Computed values

| compound | symmetry | system | experiment | functional | remark | static relative permittivity |
|---|---|---|---|---|---|---|
| GaAl₅Sb₆ | No. 25 | - | - | GGA-PBEsol | doubtful | 14.3 |
| MgZn2S2Se | P3m1 | - | - | GGA-PBEsol | - | 8.6 |
| AlP | No. 166 | - | AlP (cubic, F-43m): static permittivity 9.6 | GGA-PBE | doubtful | 12.7 |
| AlN | - | -0.8% isotropic strain within the (101̄0) plane | unstrained AlN (2H, P63mc): static permittivity 8.5 | GGA-PBEsol | - | 8.6 |
| TiSi₂C₃ | No. 119 | - | - | GGA-PBE | doubtful | 16.3 |
| LiOH | No. 129 | -0.8% strain applied along the [110] axis | - | PBEsol+D3(BJ)-ATM | - | 8.0 |
| Cu₃TeS₃Cl | No. 160 | +3% isotropic strain within the (0001) plane | - | GGA-PBEsol | doubtful | 14.4 |
| ThGeO4 | I41/amd | - | - | GGA-PBEsol | - | 14.3 |
| Al2PAs | P3m1 | -2% biaxial strain in the (0001) plane | - | LDA | - | 10.8 |
| Ca₄P₂O | No. 139 | +0.75% isotropic strain within the (110) plane | - | LDA | doubtful | 29.8 |
| wurtzite GaP | P63mc | +1.5% biaxial strain in the (0001) plane | unstrained GaP (cubic, F-43m): static permittivity 11.1 | GGA-PBE | doubtful | 12.9 |
| YGaN₂ | No. 156 | - | - | GGA-PBEsol | - | 13.6 |
| 3C-SiC | No. 216 | -2% isotropic strain within the (001) plane | unstrained SiC (3C, F-43m): static permittivity 9.7 (298 K) | GGA-PBEsol | - | 10.3 |
| B4 MgO | - | applied [112̄0]–[11̄00] shear of +1.5% | unstrained MgO (cubic, Fm-3m): static permittivity 10 | GGA-PBEsol | - | 6.0 |
| chalcopyrite MgSiAs₂ | - | - | - | GGA-PBEsol | doubtful | 12.5 |
| zircon-type HfSiO₄ | - | - | static permittivity 9.71 (powder, LCR meter at 1 MHz) | GGA-PBE | - | 12.5 |
| In₂AlP₂As | No. 156 | - | - | GGA-PBE | doubtful | 14.0 |
| ScYN₂ | No. 156 | in the ScInN₂ lattice | - | GGA-PBEsol | - | 12.1 |
| rock-salt PbTe | Fm-3m | - | static permittivity 412 (rock salt, 300 K) | LDA | doubtful | 188.5 |
| rutile GeO2 | P42/mnm | - | static permittivity 14.5 (single crystal, in the basal plane, infrared reflectance) | r²SCAN | - | 12.9 |
| MgHgF₄ | No. 65 | -1.6% isotropic strain within the (100) plane | - | GGA-PBE | - | 9.1 |
| MgZnSe₂ | No. 166 | - | - | GGA-PBE | doubtful | 47.8 |
| w-BN | P63mc | +3% uniaxial strain along [0001] | unstrained BN (phase not stated): static permittivity 4.15 (283 K, at 10 kHz) | PBEsol+D3(BJ) | - | 7.0 |
| SnSiO₄ | No. 65 | applied [001]–[010] shear of +4.5% | - | LDA | - | 12.8 |